First-principles data

We ran PBE+D3(BJ) on MoSeTe [P63mc] and found that its cell volume per atom is 22 Å³/atom.
When ZrNbGe2Si2 [C2] is calculated with optB88-vdW, the cell volume per atom is 17 Å³/atom.
When Ru3Co6Ni5 [P3m1, trigonal] is calculated with DFT (PBEsol), the cell volume per atom is 11 Å³/atom.
We ran DFT (PBEsol) on ordered Sn1.5Ge1.5N4 [R3, rhombohedral] ((0001)-plane biaxial strain: -1.6%) and found that its cell volume per atom is 13 Å³/atom.
When In2CTe [R3m, rhombohedral] ((0001)-plane biaxial strain: -2%) is calculated with PET-MAD-S 1.6 (machine-learned potential), the cell volume per atom is 24 Å³/atom.
We ran MACE-MPA-0 (machine-learned potential) on KNaMnF4 [Amm2] and found that its cell volume per atom is 16 Å³/atom.
We ran DFT (PBEsol) on Ge2AlTaO6 [P4/mmm, tetragonal] and found that its cell volume per atom is 11 Å³/atom.
We ran PET-OMat-S (machine-learned potential) on dihafnium nitride (Hf2N) [P42/mnm, tetragonal] ((110)-plane biaxial strain: -1.2%) and found that its cell volume per atom is 15 Å³/atom.
When In2NiSn [Fm-3m, cubic] is calculated with DFT-LDA, the cell volume per atom is 20 Å³/atom.
When ordered CdS0.5Te0.5 [Cm, monoclinic] ((010)-plane biaxial strain: +2%) is calculated with PET-OMAD-S+D3(BJ) (machine-learned potential), the cell volume per atom is 29 Å³/atom.
We ran PET-OMat-S (machine-learned potential) on MnCoSb6 [C2/m, monoclinic] and found that its cell volume per atom is 25 Å³/atom.
When ordered Zr0.5Ti0.5Se2 [I-4m2, tetragonal] ((001)-plane biaxial strain: +1.5%) is calculated with GFN1-xTB (tight binding), the cell volume per atom is 24 Å³/atom. When unstrained Zr0.5Ti0.5Se2 (P2/m) is measured, the volume is 23.13 Å³/atom (diffraction).
When Ca4SbI5 [I4/mmm, tetragonal] is calculated with PET-OMAD-S+D3(BJ) (machine-learned potential), the cell volume per atom is 37 Å³/atom.
We ran PW91 on tantalum digermanide (TaGe2) [P6222, hexagonal] ((0001)-plane biaxial strain: +0.75%) and found that its cell volume per atom is 17 Å³/atom. As measured, unstrained TaGe2 (P6222) has a volume of 15.79 Å³/atom (diffraction).
We ran PET-OMat-S (machine-learned potential) on YGa3 [Pm-3m, cubic] and found that its cell volume per atom is 20 Å³/atom.
When ordered Ga0.5Al0.5Sb0.25As0.75 [Cm, monoclinic] is calculated with MACE-MPA-0 (machine-learned potential), the cell volume per atom is 25 Å³/atom.
We ran PET-OMat-S (machine-learned potential) on ordered Mg0.5Zn0.5Ga0.5Al1.5O4 [R3m, rhombohedral] ((0001)-plane biaxial strain: +1.6%) and found that its cell volume per atom is 10 Å³/atom.
We ran r2SCAN meta-GGA on fluorite-type PtIn2 and found that its cell volume per atom is 22 Å³/atom. Experimentally, it has a volume of 21.48 Å³/atom (diffraction).
When hafnium monocarbide (HfC) [P63mc, hexagonal] is calculated with r2SCAN meta-GGA, the cell volume per atom is 16 Å³/atom.
When NiO [P42/mmc] is calculated with DFT (PBEsol), the cell volume per atom is 10 Å³/atom. Experiment gives NiO (Fm-3m) a volume of 9.12 Å³/atom (diffraction).
We ran DFT (PBEsol) on LuYGa2O6 [Imm2] and found that its cell volume per atom is 11 Å³/atom.
When platinum monogermanide (PtGe) [F-43m, cubic] (at p = 4 GPa) is calculated with MACE-MPA-0 (machine-learned potential), the cell volume per atom is 21 Å³/atom. Experimentally, PtGe (Pnma) at ambient pressure has a volume of 16.14 Å³/atom (diffraction).
We ran DFT (PBE) on Sb2AlNP2 [P3m1, trigonal] and found that its cell volume per atom is 24 Å³/atom.
When zinc phosphide (Zn3P2) [Ia-3, cubic] is calculated with DFT (PBEsol), the cell volume per atom is 18 Å³/atom. In the lab, Zn3P2 (P42/nmc) shows a volume of 18.59 Å³/atom (diffraction).